First-principles data

crystal; space group; system; theory; remark; theoretical energy band gap [eV]; experiment
Ba2SeTe; P4/mmm; (110) surface, 16.9 Å film; hybrid DFT (HSE06); -; 2.52; -
Cu3Au-type VPt3; -; (311) slab, 5.8 Å film; hybrid DFT (HSE06); -; 0.00; -
Ti2TaNi2Al5; P4/mbm, no. 127; (100) slab, 4.3 Å film; HSE12s; -; 0.00; -
ordered RbKZnSi0.5Ge0.5; Amm2, no. 38; -; evGW0@r2SCAN; -; 1.19; -
Sc6Si2C; Fm-3m, no. 225; (111) slab, 10.0 Å film; HSE12s; -; 0.00; -
Au4Si; C222_1, no. 20; (001) slab, 7.8 Å film; HSE12s; -; 0.00; -
V3Cr4; R3m, no. 160; (11-20) slab, 10.1 Å film; HISS; -; 0.00; -
ZrS2I2; P-1, no. 2; nanosheet, 2 layers; HSE06+D3; -; 2.26; -
Sn4Hg2Se2STe3; Pm; -; evGW0@r2SCAN; -; 0.84; -
magnesium thioaluminate (MgAl2S4); I-42m, no. 121; -; AM05; -; 2.83; MgAl2S4 (Pnma): optical gap 4.33 eV (at 13 K, by optical absorption, on a single crystal)
Ti4Ir3; -; (10-10)-cut slab, about 13 Å thick, with Zr for the outermost Ti; HISS; -; 0.00; -
CoFe; -; (110)-cut slab, about 8 Å thick, with Mn for the outermost Fe; DFT (PBEsol); -; 0.00; -
Ba2TlPCl2; P-6m2, no. 187; (11-20) slab, 4.4 Å film; DFT (PBEsol); -; 0.44; -
HfNbMn2; Fm-3m, no. 225; (110) slab, 6.5 Å film; optB88-vdW; -; 0.00; -
YSi2; P6/mmm; (10-11) surface, 15.7 Å film; hybrid DFT (HSE06); -; 0.00; bulk YSi2 (phase not stated): band gap 0 eV (metallic, no gap)
BaZnTiSe4; P4/nbm, no. 125; (101) slab, 9.6 Å film; mBEEF; -; 1.83; -
SrMg2Ag; Cmcm, no. 63; -; hybrid DFT (HSE06); -; 0.00; -
ThPo2Br2; C2/m, no. 12; (001) slab, 13.5 Å film; BEEF-vdW; doubtful: the gap is so narrow that the bands may be crossed or inverted; 0.02; -
Y2OBr2; C2/m, no. 12; -; rVV10; -; 0.00; -
CoNi2; C2/c, no. 15; (100) slab, 8.0 Å film; PBEsol+DMFT; -; 0.00; -
Mg2Rh3Si; Cmmm, no. 65; (010) slab, 6.3 Å film; r2SCAN+SOC; -; 0.00; -
FeB-type hafnium monosilicide; -; -; optB86b-vdW; -; 0.00; -
Mn2AlO6; P-31m; (10-10) surface, 8.1 Å film; hybrid DFT (HSE06); doubtful; 0.81; -
ordered ScTa0.5Nb0.5Ge; P-4m2, no. 115; (001) slab, 14.7 Å film; HSEsol; -; 0.00; -